{"compound": "trigonal cobalt aluminum germanide (Co2AlGe2)", "space_group": "P-3m1", "method": "the RPA on formation and cohesion (on r2SCAN's orbitals)", "remark": "from ferromagnetic hcp Co", "formation energy by the RPA [eV per atom]": -0.23}
{"compound": "AlB2-type zirconium boride", "method": "the RPA on formation and cohesion (on r2SCAN's orbitals)", "remark": "from hcp Zr", "formation energy by the RPA [eV per atom]": -1.06, "experimental value": "formation enthalpy -279 kJ/mol, or -0.9639 eV/atom (298 K, calorimetry)"}
{"compound": "orthorhombic cupric telluride", "method": "the RPA on formation and cohesion (on r2SCAN's orbitals)", "formation energy by the RPA [eV per atom]": -0.10, "cohesive energy by the RPA [eV per atom]": 2.83, "experimental value": "formation enthalpy -23.5 kJ/mol (give or take 0.016, at 298 K, from the electromotive force of cells), cohesive energy 578 kJ/mol (heats of formation)"}
{"compound": "tetragonal La2Bi intermetallic", "space_group": "I4/mmm", "method": "the RPA on formation and cohesion (on r2SCAN's orbitals)", "formation energy by the RPA [eV per atom]": -0.85}
{"compound": "MnAl2Si", "space_group": "P63/mmc", "method": "the RPA on formation and cohesion (on r2SCAN's orbitals)", "remark": "from α-Mn", "formation energy by the RPA [eV per atom]": -0.23}
{"compound": "distorted infinite-layer FeCaO2", "method": "the RPA on formation and cohesion (on r2SCAN's orbitals)", "remark": "from ferromagnetic bcc Fe and O2 molecules", "formation energy by the RPA [eV per atom]": -2.28}
{"compound": "monoclinic ordered Sc0.25Al0.75N", "space_group": "Cm", "method": "the RPA on formation and cohesion (on r2SCAN's orbitals)", "formation energy by the RPA [eV per atom]": -1.56, "cohesive energy by the RPA [eV per atom]": 5.65}
{"compound": "tetragonal molybdenum boride (Mo5B3)", "space_group": "I4/mcm", "method": "the RPA on formation and cohesion (on r2SCAN's orbitals)", "formation energy by the RPA [eV per atom]": -0.36, "cohesive energy by the RPA [eV per atom]": 6.42}